Calculated properties

BiTaO₄ (P2/c, monoclinic) by hybrid DFT (HSE06) -> calculated band gap E_g 3.9 eV [experiment: BiTaO4 (P-1): band gap = 2.77 eV (powder, UV-visible diffuse reflectance)]
CrAs₂Se₆ (R3, rhombohedral), +2.4% (0001) biaxial strain by HSEsol -> highest spin moment of any atom 2.998 μ_B
Ti₂Tl₃ (Fdd2, orthorhombic) by MGGAC -> density of states within about 0.2 eV of the Fermi energy 0.642 states/eV per atom
NbAgGe₂ (P4/nmm, tetragonal) by DFT (r2SCAN) -> average volume per atom 17 Å3/atom
CTe2 (Pbcn), -1.2% biaxial strain in the (001) plane by r²SCAN+D3(BJ) -> harmonic mean of the directional hole effective masses 0.359 m₀, strain energy 0.457 meV/atom, average in-plane normal stress (+ tensile, − compressive) -0.180 GPa
CH₄P₂Te (P2₁2₁2, orthorhombic), 0.5 GPa by DFT-LDA -> density of states within about 0.4 eV of the Fermi energy 0.130 states/eV per atom
Sr₉Cd₄Bi₉ (Pbam, orthorhombic), -1% (010) biaxial strain by MGGAC -> density of states within about 0.4 eV of the Fermi energy 0.269 states/eV per atom
HfPd₂In (P4/mmm, tetragonal) by r²SCAN+SOC -> average volume per atom 18 Å3/atom
W₂S₂SeTe (P3m1, trigonal), -3% (0001) biaxial strain by r²SCAN+D3(BJ) -> out-of-plane strain normal to (0001) 1.223 %
Y₅SbBi₄ (I4/m, tetragonal) by hybrid DFT (HSE06) (remark: doubtful: it includes the strain energy of another functional's geometry) -> formation energy from the elements -1.2 eV per atom
LiSeAsS (Cm, monoclinic), -0.5% (100) biaxial strain by hybrid DFT (HSE06) -> calculated band gap E_g 0.9 eV
Mo2RuCo5 (Amm2) by DFT (r2SCAN) (remark: doubtful: a missing or small moment may come from starting with too little spin, or none) -> average volume per atom 12 Å3/atom
C2H6N4Se2 (P21/c) by HSE06+D3(BJ) -> calculated band gap E_g 2.2 eV
CrGaBr₂F (P4/mmm, tetragonal), collinear AFM, moments changing sign from one (110) plane to the next by DFT (PBEsol) -> density of states within about 0.4 eV of the Fermi energy 0.356 states/eV per atom, highest spin moment of any atom 3.470 μ_B, energy relative to the FM-initialized state 183.6 meV per Cr atom
Y₂Si₂S₇ (C2/m, monoclinic) by DFT (r2SCAN) -> crystal density 2.832 g/cc, mean NN distance 2.221 angstrom, lattice parameter along the a axis 8.697 angstrom, unit-cell parameter b 10.79 angstrom, cell length c 5.851 angstrom, angle β between the conventional lattice vectors a and c 101.8 degrees
CsCl-type VRu, CsCl-type starting geometry by DFT-LDA -> density of states within about 0.2 eV of the Fermi energy 1.568 states/eV per atom, mean Fermi velocity ⟨v_F⟩ 3.183 10⁵ m/s, Hill-averaged shear modulus G_H 81.95 GPa, Hill-averaged Young's modulus 224.5 GPa, elastic stiffness constant C11 358.2 GPa, elastic stiffness constant C12 251.4 GPa
C₁₈H₁₂N₄ (P1̄, triclinic), 1.5 GPa by PBEsol+D3(BJ) -> calculated lowest direct bandgap 1.438 eV
MnCo₃Ga₂ (P3̄m1, trigonal), +2.4% [11̄00] uniaxial strain, lateral dimensions fixed by DFT (PBEsol) -> magnetic moment 0.7 μB/atom
CoPb (C2/m, monoclinic) by DFT (r2SCAN) -> mean distance between the lead site and the 6 closest atoms 2.678 angstrom
LuAuAg (I4mm, tetragonal) by TM -> density of states within about 0.2 eV of the Fermi energy 0.332 states/eV per atom, mean Fermi velocity ⟨v_F⟩ 6.714 10⁵ m/s
Pb₂MgSi₂O₇ (P4̄2₁m, tetragonal), keeping the Ca₂MgSi₂O₇ lattice by hybrid DFT (HSE06) -> calculated band gap E_g 3.8 eV
Hf2TiO5 (Cmc21), at 2 GPa by DFT (PBEsol) (remark: doubtful: the cell's symmetry or starting geometry may have kept it from a lower structure) -> density of states within about 0.4 eV of the Fermi energy 0.392 states/eV per atom, electron spin polarization in an energy window around E_F 36.43 %, highest spin moment of any atom 1.078 μ_B
Ni5Sn (R32), spins ferromagnetic by DFT (PBEsol) -> average volume per atom 12 Å3/atom
RbCrVCl6 (P-31c), +0.5% biaxial strain in the (0001) plane by MACE-MPA-0 (machine-learned potential) -> strain energy 0.221 meV/atom, average in-plane normal stress (+ tensile, − compressive) 0.222 GPa
Ti₂Co (I4/mmm, tetragonal), +1.2% uniaxial strain parallel to [110] by hybrid DFT (HSE06) -> calculated band gap E_g 0.0 eV [experiment: unstrained Ti2Co (Fd-3m): band gap = 0 eV (a metal, no gap)]
Sr₄CuAuAs₂ (I4mm, tetragonal) by DFT (PBEsol) -> energy difference ΔE with respect to the P4/mmm arrangement having 100% dissimilar-atom pairs 56.12 meV/atom
BaSrTl₄S₄ (P2/m, monoclinic) by DFT-LDA -> electron band mass 0.43 m₀
CoTe₅ (Cmmm, orthorhombic) by DFT (r2SCAN) -> average volume per atom 30 Å3/atom
Cu4CdHgBr8 (Amm2) by DFT-LDA (remark: doubtful: the gap is so narrow that the bands may be inverted) -> harmonic mean of the directional hole effective masses 0.356 m₀
3R-MoSe₂ (R3m, rhombohedral), +2% uniaxial strain parallel to [0001] by vdW-DF-cx -> harmonic mean of the directional hole effective masses 1.078 m₀ [experiment: MoSe2 (phase not stated): hole mass = 0.75 m_e (monolayer, spin-resolved, heavier of two spin-split valence bands)]
SrCuIn₃ (I4mm, tetragonal) by DFT (PBEsol) -> formation energy from the elements -0.3 eV per atom
CsGeO₆I (P312, trigonal) by hybrid DFT (HSE06) -> electron band mass 0.56 m₀